Computed values

formula; symmetry; case; functional; remark; result; measured
MgZn4SSe4; R3m; -; DFT (PBEsol); -; wavenumber of the lowest-lying optical phonon at the Brillouin zone centre (negative if imaginary) 33.59 cm-1; -
iron; Fm-3m, #225; -; CHGNet 0.3.0 (machine-learned potential); -; volume per atom 11 Å³/atom; volume 11.58 Å³/atom (diffraction)
MoRe2Se4; P1, #1; W at the Re position (W_Re) (site 2 of 4), site fraction 1/8; PET-OMat-S (machine-learned potential); -; substitution energy E_sub -0.2 eV; -
(010)-oriented AlAsN2O surface; Cc, #9; d_slab = 8.7 Å; r²SCAN+D3(BJ)-ATM; doubtful: it includes the strain energy of another functional's geometry; E_surf 1.7 J/m²; -
(101)-oriented bismuth oxyselenide surface; I4/mmm, #139; d_slab = 11.2 Å; DFT (PBE); -; E_vac − E_VBM 4.6 eV; Bi2O2Se (I4/mmm): ionisation energy 5.1 eV (n-type, valence band level)
Si2COS; Cc; neutral C vacancy, 30-atom cell, from the pure elements; DFT (PBE); doubtful: it includes the strain energy of another functional's geometry; E_f 1.7 eV; -
Bi4Sb4S6Te5Se; Pm, #6; -; PBE+D3(BJ); -; "ρ_calc 6.627 g cm⁻³; average nearest-neighbor distance 2.826 Å; a-axis length 7.133 Å; b-axis lattice constant 4.117 Å; unit-cell edge length c 19.20 Å; conventional unit cell angle β 97.18 °"; -
MgCdSSe; Pmm2; neutral Mg vacancy (site 1 of 3), 24-atom cell, from the pure elements; DFT (PBEsol); -; E_f 4.9 eV; -